First-principles data

In2Ag2Y (#139); PET-MAD-S 1.6 (machine-learned potential); elastic stiffness coefficient c11: 66.19 GPa; elastic stiffness coefficient c12: 87.78 GPa; elastic stiffness coefficient c13: 58.64 GPa; elastic stiffness coefficient c33: 115.8 GPa; elastic stiffness coefficient c44: 24.41 GPa
C16H4F6P2Se2 (#2), at 3 GPa; r2SCAN+D3(BJ) (remark: doubtful: the cell isn't fully relaxed); average volume per atom: 11 Å³ per atom
SiO2 (#182), [1-100] axis strained uniaxially by -1%; hybrid DFT (HSE06); average Poisson strain: -0.078 %
Co2MgAsP (#107); hybrid DFT (HSE06); formation enthalpy: -0.2 eV/atom
TaWIrNi5 (Amm2); r2SCAN+rVV10; formation enthalpy: -0.2 eV/atom
Ca3SiO (#74), [100] axis strained uniaxially by -1%; HSEsol; computed Eg: 0.5 eV [measured: unstrained Ca3SiO (Imma): band gap = 0.87 eV (powder, diffuse reflectance)]
TiMgO3 (#63); DFT (PBEsol); average electron effective mass: 1.10 m₀
MoTa5Si2 (#115); mBEEF; average volume per atom: 16 Å³ per atom
Cr6ZrGe6 (#191), [0001] axis strained uniaxially by -2.25%; MS-PBEl; computed Eg: 0.0 eV
In3Au4Y2 (#164); PET-OMat-S (machine-learned potential); average volume per atom: 22 Å³ per atom
BiSbP2Te6 (Cm), -3% biaxial strain in the (100) plane; rev-vdW-DF2; average volume per atom: 29 Å³ per atom
2H-WTe2; HSE03; computed min. direct gap: 1.218 eV
MgLu3Rh3Zn2 (Amm2); SCAN+rVV10 (remark: doubtful: it includes the strain energy of another functional's geometry); formation enthalpy: -0.8 eV/atom
TaCo5Al4 (P4/mmm), at 12 GPa; DFT (PBEsol); DOS within ~0.2 eV of EF: 0.369 states/eV per atom
Mo3Pt2Cu3 (R32); DFT (PBEsol); bulk elastic modulus: 205 GPa
SnCr3 (#223); SOGGA (remark: without LO-TO splitting); highest-frequency Γ mode without LO–TO splitting: 305 cm-1
CoMoWTi (#44); r2SCAN+rVV10; magnetization M: 0.4 μ_B/atom
V3HfO6 (#148), -0.8% isotropic strain within the (0001) plane; DFT (r2SCAN); energy difference ΔE with respect to the unstrained lattice: 1.530 meV per atom; ⟨σ∥⟩ (tension positive): -2.292 GPa
Pt6TiY (#123), under +2.25% shear between [110] and [001]; v2-sregTM; DOS within ~0.2 eV of EF: 0.474 states/eV per atom
CuIn4MnSe8 (R3m); PBEsol+DMFT; computed Eg: 0.0 eV
ZrBaO3 (#140), under +4.5% shear between [100] and [001]; DFT (r2SCAN); strong optical absorption onset E_onset at 10 μm⁻¹: 4.534 eV; optical reflectivity at a wavelength of 589 nm: 13.68 %; n(589 nm): 2.174; extinction coefficient at 589 nm: 0.000; n(193 nm): 2.662; extinction coefficient at 193 nm: 1.020
AlCaCl6 (#225); r2SCAN+D4; DOS within ~0.2 eV of EF: 1.043 states/eV per atom
SnSe, freestanding sheet, strained +3% along both in-plane axes; DFT (r2SCAN) (remark: doubtful: it relaxed to a cell whose proportions differ from the given one's by over 8%); lowest q = 0 optical phonon frequency ν_opt (minus sign if imaginary): 57.54 cm-1
GaMnCo2 (#123), initial space group P4/mmm, form 2; DFT (r2SCAN); magnetization M: 1.1 μ_B/atom [measured: GaMnCo2 (L21 full Heusler (Cu2MnAl type), Fm-3m): saturation moment per atom = 1.012 μB (magnetometry)]